{"compound": "LaO2", "space_group": "C2/m", "method": "PBEsol", "remark": "without LO-TO splitting", "top optical phonon [cm⁻¹]": 864}
{"compound": "YRh2Ga3", "space_group": "P6/mmm", "method": "PBEsol", "bulk modulus [GPa]": 141}
{"compound": "wurtzite mercury sulfide", "experiment": "HgS (P3121): formation enthalpy = -58.2 kJ/mol (298 K, red form)", "method": "LDA", "energy of formation [eV per atom]": -0.3}
{"compound": "SrAlInSnO6", "space_group": "R3", "method": "HSE06", "remark": "doubtful: it includes the strain energy of another functional's geometry", "energy of mixing from SrIn2SnO6 and SrAl2SnO6 in the R-3 structure [meV/atom]": 25.28}
{"compound": "GdPt5Al2", "space_group": "I4/mmm", "method": "HSE06", "remark": "without LO-TO splitting", "top optical phonon [cm⁻¹]": 350}
{"compound": "ordered RuGa0.5Al0.5", "space_group": "Fm-3m", "method": "r2SCAN", "density [g/cm³]": 9.283, "mean distance to the nearest neighbour [Å]": 2.589, "lattice constant a [Å]": 5.980, "mean distance from the Ru site to its 8 nearest neighbours [Å]": 2.589}
{"compound": "ordered Ga0.5Al0.5Te0.125Se0.875", "space_group": "P3m1", "system": "+2% strain applied along the [11-20] axis", "method": "PET-MAD-S 1.6+D3(BJ) (machine-learned potential)", "volume [Å³ per atom]": 26}
{"compound": "In5P3As2", "space_group": "Cm", "system": "at 2 GPa", "experiment": "In5P3As2 (alloy, F-43m): band gap = 0.93 eV (film, 4 K, photoluminescence)", "method": "HSE06", "calculated smallest direct gap [eV]": 1.174}
{"compound": "ordered Lu2Se2.5S0.5", "space_group": "Pm", "method": "TPSS", "remark": "doubtful: it includes the strain energy of another functional's geometry", "energy of formation [eV per atom]": -2.0}
{"compound": "Sn3Ge5", "space_group": "P-43m", "method": "r2SCAN", "volume [Å³ per atom]": 27}
{"compound": "TiZr2S3Se3", "space_group": "P3m1", "method": "r2SCAN+D3(BJ)", "energy of formation [eV per atom]": -1.6}
{"compound": "Ti4NbCo5", "space_group": "P4/mmm", "method": "r2SCAN", "density of states within about 0.2 eV of the Fermi level [states/eV per atom]": 0.574, "spin polarisation near the Fermi level [%]": 62.75, "largest spin moment on one atom [μB]": 1.562}
{"compound": "RuCoNiAl3", "space_group": "P4mm", "system": "under biaxial strain of -2% in the (110) plane", "method": "rMS-RPBEl", "density of states within about 0.2 eV of the Fermi level [states/eV per atom]": 0.344, "energy relative to the unstrained cell [meV/atom]": 13.74, "mean in-plane stress, positive in tension [GPa]": -9.221}
{"compound": "tetragonal germania", "system": "[001]–[110] shear strain: +4.5%", "method": "HSE06", "lowest optical phonon at the zone centre (negative if imaginary) [cm⁻¹]": 171.9}
{"compound": "gamma-TaNO", "experiment": "smallest direct gap = 2.59 eV (powder, optical)", "method": "HISS+SOC", "calculated smallest direct gap [eV]": 4.258}
{"compound": "NbVSi", "space_group": "P4/nmm", "method": "PBEsol", "lowest optical phonon at the zone centre (negative if imaginary) [cm⁻¹]": 146.1, "resistivity from phonons at 300 K (in the basal plane) [μΩ cm]": 22.35, "resistivity from phonons at 300 K (along c) [μΩ cm]": 22.47, "electron-phonon coupling constant λ": 0.362, "electrons' mean free path at 300 K [nm]": 6.231}
{"compound": "LiSrZnF6", "space_group": "P312", "method": "mBEEF", "volume [Å³ per atom]": 14}
{"compound": "AgCu3Ga2", "space_group": "P3m1", "method": "r2SCAN", "volume [Å³ per atom]": 14}
{"compound": "Ni2B (dinickel boride)", "space_group": "I4/mcm", "system": "+1.2% strain applied along the [001] axis", "method": "r2SCAN", "mean transverse strain [%]": -0.322}
{"compound": "IrNiSi4", "space_group": "R-3m", "method": "PET-OMAD-S (machine-learned potential)", "lowest optical phonon at the zone centre (negative if imaginary) [cm⁻¹]": 92.80}
{"compound": "Ru3RhSn8", "space_group": "P422", "system": "+2% biaxial strain in the (100) plane, other dimensions held", "method": "rev-vdW-DF2", "density of states within about 0.4 eV of the Fermi level [states/eV per atom]": 0.586}
{"compound": "ordered In0.75Al0.25As", "space_group": "R3m", "method": "r2SCAN+D4", "volume [Å³ per atom]": 27}
{"compound": "YInCu", "space_group": "I4mm", "method": "HSE06", "lowest optical phonon at the zone centre (negative if imaginary) [cm⁻¹]": 105.1}
{"compound": "V2MoP3", "space_group": "R32", "method": "rMS-RPBEl", "density of states within about 0.4 eV of the Fermi level [states/eV per atom]": 0.491, "energy of mixing from MoP and VP in the P-6m2 structure [meV/atom]": -12.21}